Calculated properties

According to DFT-HSE06, CsCl-type TiAu (P = 5 GPa) has a net magnetic moment μ of 0.65 μ_B/atom.
At the DFT (LDA) level, AlB2-type yttrium disilicide (shear strain of +3.38% between the [1-100] and [11-20] directions) (remark: doubtful: the k-mesh, or the interpolation on it, may be too coarse) shows a ΔE vs. the undeformed cell of -1.987 meV/atom and a shear stress τ of -0.494 GPa.
In experiments on unstrained CdTe (F-43m), the volume is 34.01 Å³/atom (diffraction). According to DFT-PBEsol, rocksalt cadmium telluride (-0.75% biaxial strain parallel to (111)) has a volume of 26.6 A^3/atom.
According to DFT-PBEsol, Pt5Al in P4/mmm has an elastic stiffness coefficient c33 of 331.1 GPa, an elastic stiffness coefficient c44 of 83.21 GPa, a Poisson's ratio νH in the Hill approximation of 0.374, a polycrystalline longitudinal sound velocity of 4.330 km/s, a speed of sound (shear waves, polycrystal) of 1.944 km/s and an elastic-constant Debye temperature TD of 266.4 K.
According to PET-OMAD-S (machine-learned potential), In3GaTe3Se in Cm (+0.75% uniaxial strain along [010]) has a volume of 26.9 A^3/atom.
At the DFT-r2SCAN level, Na2MnSnSe4 in I-4 (+1.2% uniaxial strain along [001]) shows a net magnetic moment μ of 0.00 μ_B/atom.
According to r²SCAN+D3(BJ), C6H5I2N in P212121 has a reciprocal of the direction-averaged inverse hole effective mass of 3.971 m_0.
At the DFT-PBEsol level, HfTaWN3 in P3m1 shows a formation enthalpy of -1.01 eV/atom.
At the DFT (LDA) level, HfZr2PtTe8 in P2/m (remark: doubtful: it includes the strain energy of another functional's geometry) shows a formation enthalpy of -0.67 eV/atom.
At the DFT-r2SCAN level, PbGe2Cl6 in C2/m shows a mean first-shell distance at the Cl site of 2.346 Å.
At the MACE-MPA-0 (machine-learned potential) level, Mg3Y3PtCuAl in P-6 shows an elastic stiffness coefficient c44 of 48.46 GPa, a Poisson's ratio νH in the Hill approximation of 0.306, a polycrystalline longitudinal sound velocity of 4.359 km/s, a speed of sound (shear waves, polycrystal) of 2.305 km/s and an elastic-constant Debye temperature TD of 272.1 K.
According to HSE06+D3, C10H14O4Pt in P-1 has a calculated band gap Eg of 3.62 eV.
At the DFT-HSE06 level, CaPdO3 in P63/mmc shows a volume of 12.7 A^3/atom.
At the DFT-PBEsol level, Mn3AlTe6 in Pm (P = 4.5 GPa) shows a longest center-to-vertex distance in the Te coordination polyhedron of 2.813 Å and a (V − V0)/V0 of -10.69 %.
At the DFT-HSE06 level, CuGa2Te4 in Ama2 shows a D(E) averaged from about 0.4 eV below to about 0.4 eV above EF of 0.324 states/eV per atom.
At the DFT-HSE06 level, LaHgGa2Al4 in P4/mmm shows a calculated band gap Eg of 0.00 eV.
According to DFT-HSE06, Hg2Pb3S4Se in I-4m2 has a calculated band gap Eg of 1.36 eV.
At the vdW-DF-cx level, B5AlP5As in P3m1 (+3% strain along the [11-20] axis, no transverse cell relaxation) shows a calculated band gap Eg of 0.00 eV.
At the DFT-r2SCAN level, RhPt6Ag3 in P3m1 shows a D(E) averaged from about 0.2 eV below to about 0.2 eV above EF of 0.884 states/eV per atom, a spin polarization near EF of -8.82 % and a maximum spin magnetic moment on a single atom of 1.352 μ_B.
At the rev-vdW-DF2 level, SrPbBi4O8 in Cm (using the BaSrBi4O8 cell parameters) shows a reciprocal of the direction-averaged inverse hole effective mass of 2.799 m_0.
According to MACE-MPA-0 (machine-learned potential), CaCoF5 in C2/m has a volume of 15.6 A^3/atom.
According to DFT-r2SCAN, Ta5WCr4 in P4/mmm (P = 3 GPa) has a length of lattice vector a of 3.101 Å, a c-axis length of 15.51 Å, a D_calc of 14.43 g/cm³, an average nearest-neighbor distance ⟨dNN⟩ of 2.674 Å and an average distance from the Cr site to its 8 nearest neighbors of 2.670 Å.
According to DFT-PBEsol, CoNi2Zn in P4/mmm has a volume of 11.0 A^3/atom.
According to HSE06+D3, CBr4 in I-42m (at 1 GPa) has a calculated band gap Eg of 3.99 eV.